Computed values

Mg3Nb6O11 (space group P-3m1, no. 164), Lu(Mg) (6-fold site), 1/6 substitution by N12 → calculated widest gap near the Fermi level 0.209 eV, calculated gap between filled and empty levels 0.000 eV
(1 0 0) CsRbBr2F2 surface (space group I4mm, no. 107), 6.2 Å slab by DFT (r2SCAN) → ionization potential 4.69 eV
double perovskite Ba2CaTeO6 by hybrid DFT (HSE06) → volume 14.8 Å³/atom
La6C2N (space group C2/m, no. 12) by MVS → density of states within about 0.2 eV of the Fermi level 0.899 states/eV per atom
FrAlGe (space group P4/nmm, no. 129), As(Ge), 1/8 substitution by DFT-PBEsol → density of states within about 0.4 eV of the Fermi level 0.156 states/eV per atom
L12 Fe3Ga (space group Pm-3m), Ni substituting for Ga, 1 in 8 by MACE-MPA-0 (machine-learned potential) → substitution energy 0.64 eV
Pb2SnS3, film with its surfaces parallel to the (100) planes, approximately 8 Å thick, {110} in cubic notation, with zinc replacing the outermost lead by HISS+SOC → electron affinity 4.03 eV
L12 CrPt3 (space group Pm-3m), Co substituting for Cr, 1 in 8 by DFT (r2SCAN) → spin polarisation near the Fermi level 40.34 %, largest spin moment on one atom 3.175 μB
Pt3Al (space group I4/mcm) by DFT (r2SCAN) → lattice constant a 5.471 Å, lattice constant c 7.884 Å
Hf3Zr3RhSb2 (space group P31m, no. 157), Ta(Hf), 1/9 substitution by DFT-PBEsol → density of states within about 0.4 eV of the Fermi level 0.717 states/eV per atom
(1 1 0) Cd2OSe surface (space group Cmc21, no. 36), 3.6 Å slab by PET-OMat-S (machine-learned potential) → surface energy 0.18 J/m2
Pb3Cd3S4Se2 (space group Cm, no. 8), In(Cd) (next to 4 S), 1/9 substitution by WC (remark: doubtful: it includes the strain energy of another functional's geometry) → substitution energy 0.49 eV
Ba2SrSi3O9 (space group R-3m, no. 166) by rigid-ion Morse (force field) → elastic Debye temperature 507.0 K
Nb3Si2 (space group P4/mbm), Ga substituting for Nb (4-fold site), 1 in 18 by rev-vdW-DF2 (remark: doubtful: it includes the strain energy of another functional's geometry) → substitution energy 1.06 eV
Sc5Co4Pd (space group P4/mmm, no. 123) by BEEF-vdW (remark: doubtful: it includes the strain energy of another functional's geometry) → formation energy -0.46 eV/atom
TiAu2Ga (space group P4/mmm, no. 123) by PBEsol+SOC → magnetic moment 0.19 μB/atom
PbPdF4 (space group I4/mcm), neutral Pd vacancy, 24-atom cell by MVS (remark: doubtful) → calculated widest gap near the Fermi level 1.521 eV
chalcopyrite silver thioaluminate (space group I-42d, no. 122), Lu(Ag), 1/8 substitution by DFT (r2SCAN) → calculated widest gap near the Fermi level 2.299 eV, calculated gap between filled and empty levels 0.000 eV [measured: undoped AgAlS2 (I-42d): band gap = 3.13 eV (single crystal, room-temperature gap)]
Mn2Ga5, (100) film, about 9 Å thick, with Sn for the outermost Ga by hybrid DFT (HSE06) (remark: doubtful) → work function 4.09 eV
IrCu3Al6 (space group P3m1), (11-20) surface, 8.3 Å film by DFT (LDA) → work function 4.63 eV
TiMoAl2 (space group Imm2, no. 44) by DFT (LDA) → mean Fermi velocity 2.584 10⁵ m/s
Rh3BSn (space group I4/mcm) by DFT-PBEsol → lowest optical phonon at the zone centre (negative if imaginary) 70.52 cm⁻¹
RbPS3 (space group Immm), neutral S-on-P antisite, 40-atom cell, from the pure elements by r2SCAN+D3(BJ)-ATM (remark: doubtful: it includes the strain energy of another functional's geometry) → formation energy 2.77 eV
In4Te2SeS (space group R3m, no. 160), Si(In) (site 1 of 4), 1/16 substitution by r2SCAN+D3(BJ) → substitution energy 1.86 eV